First-principles data

BLYP predicts that L12 FeNi3 [Pm-3m] (remark: doubtful: it includes the strain energy of another functional's geometry) has a formation enthalpy of -0.02 eV/atom.

PBEsol predicts that a (11-20)-oriented AuCuSn2 surface [P-6m2] (6.3 Å thin film) has a surface energy σ of 0.90 J m⁻².

r2SCAN+D3(BJ) gives an As substitutional on Sn (site 4 of 6) in ordered Si0.5Sn0.5 [P3m1] (1/18 substitution) (remark: doubtful: it includes the strain energy of another functional's geometry) a substitution energy of 0.47 eV.

PBE gives a (010)-oriented GeSi2N4 surface [P21/m] (7.4 Å thin film) an electron affinity χ of 4.71 eV.

HSE06 predicts that InGaAl4P6 [C222] (remark: doubtful: it includes the strain energy of another functional's geometry) has an energy of mixing ΔE_mix (reference states: GaAl2P3 and InAl2P3, both in space group I-4m2) of 1.020 meV per atom.

PBEsol gives an O substitutional on N (site 1 of 2) in γ-Nb4N3 (dopant: O, 16.7%) a N(E) within ~0.4 eV of E_F of 0.373 states/eV per atom.

PBE+D3 predicts that a (100)-oriented ordered Cd0.2Zn0.8S0.2Se0.8 surface [Imm2] (6.1 Å thin film) has an electron affinity χ of 3.72 eV.

BLYP gives a (110)-oriented ordered Ga0.5Al0.5N surface [P4/mmm] (10.3 Å thin film) a calculated E_g (direct) of 1.417 eV.

PBE predicts that the (010) surface of MnP-type PdGe [Pnma] (5.3 Å film) has an avg. NN distance r_NN of 2.494 Å, a film thickness measured between the outermost atomic centers of 3.358 Å and a shortest interatomic distance d_min of 2.492 Å.

HSE06@PBE predicts that SnPtS4 [P2/m] has a calculated band-gap energy of 1.26 eV.

LDA gives a neutral O vacancy (6-fold site) in BaPbZr2O6 [Amm2] (pure-element reservoirs, 30-atom supercell) (remark: doubtful: it includes the strain energy of another functional's geometry) a formation energy E_f of 6.81 eV.

PBEsol predicts that t-Te has a V/N of 32.0 Å3/atom. Experimentally, it has a volume of 33.94 Å³/atom (diffraction).

PBEsol predicts that a (100)-oriented Si3GeSn2 surface [I-4m2] (8.3 Å layer with hydrogen surface passivation) has an electron affinity χ of 3.64 eV.

LDA predicts that h-ScN [P63/mmc] has a calculated E_g (direct) of 0.999 eV. Measurements on ScN (rock-salt, Fm-3m) find a smallest direct gap of 2.1 eV.

LDA predicts that a neutral Se interstitial in In2TeSe [P4/mmm] (32-atom cell) has a N(E) within ~0.4 eV of E_F of 0.408 states/eV per atom.

PBEsol predicts that rutile MoO2 [P42/mnm] has a N(E) within ~0.2 eV of E_F of 0.526 states/eV per atom, a spin polarization near E_F of 31.42 % and a maximum site-projected spin moment of 1.658 μB.